Simulation summary

compound & symmetry & case & functional & remark & result & experiment \\
\hline
Ti5V3C2N2 & Cm & - & PET-OMat-S (machine-learned potential) & - & frequency of the lowest Γ-point optical mode (negative values denote imaginary frequencies) 136.3 cm⁻¹ & - \\
MgZnSe2 & Pmn21 & - & r2SCAN & doubtful & hole effective mass (harmonic mean over directions) 0.417 m_e & - \\
SrAuZn2Sn & I4mm & Ge incorporated on the Sn sublattice, x_Ge = 11.1% & rev-vdW-DF2 & - & density of states within about 0.4 eV of the Fermi energy 0.360 states/eV per atom & - \\
La3Pd2CuIn3 & P-62m & (10-10) surface plane, 19.7 Å thick film & HSE06 & - & computed VBM–CBM gap 0.00 eV & - \\
KLiZnTe2 & I-4m2 & - & HSE06 & - & V/N 29.0 Å^3/atom & - \\
Nb4SnC2P & P-6m2 & (11-20) surface, 8.1 Å film & r2SCAN & - & E_surf 2.33 J/m² & - \\
HfMoN2 & P-6m2 & - & PET-OMAD-S (machine-learned potential) & - & G_Hill 170.9 GPa; aggregate Young's modulus Y (VRH) 428.1 GPa; second-order elastic constant C11 515.4 GPa; second-order elastic constant C12 149.9 GPa; second-order elastic constant C13 170.8 GPa; second-order elastic constant C33 591.7 GPa & - \\
HfZrSe4 & P2/m & - & r2SCAN & doubtful: it includes the strain energy of another functional's geometry & energy of mixing ΔE_mix (reference states: ZrSe2 and HfSe2, both in space group R-3m) 0.768 meV per atom & - \\
Ti3MoGa2 & Cmmm & (100) surface plane, 8.5 Å thick film & PBEsol & - & density of states within about 0.2 eV of the Fermi energy 1.031 states/eV per atom & - \\
A15 Mo3Ir & - & Pd incorporated on the Mo sublattice, 1-in-24 replacement & optPBE-vdW & - & ΔE_sub 0.18 eV & - \\
Mg2ZnHg7S6Se4 & C2 & - & PET-OMat-S (machine-learned potential) & - & V/N 26.9 Å^3/atom & - \\
β-indium monoselenide & P63/mmc & Ta incorporated on the Se sublattice, 1-in-16 replacement & PBEsol & doubtful: the moment doesn't fit the electron count, so bands are partly filled on this k-mesh & computed widest gap in the density of states around EF 0.239 eV; computed occupied-unoccupied gap 0.000 eV & InSe (P63/mmc): band gap = 1.34 eV (as the energy of the lowest free exciton, at 17 K, by optical absorption, on a single crystal) \\